Compound, Symmetry, Case, Functional, Remark, Calculated minimum direct band gap [eV], measured
HfPtS2Se2, "C2/m, No. 12", -, r²SCAN+rVV10, doubtful: the gap is so narrow that the bands may be crossed or inverted, 0.654, -
rhombohedral iron(III) fluoride, "R-3c, No. 167", -, r2SCAN, -, 2.835, -
Hg4GeS6, "Cc, No. 9", (001) in-plane biaxial strain of +0.75%, PBE, -, 0.358, -
rutile GeO2, P42/mnm, -1.6% uniaxial strain along [100], GW (G0W0 from PBE), -, 3.126, "unstrained GeO2 (rutile, P42/mnm): band gap 4.68 eV (10 K, optical absorption)"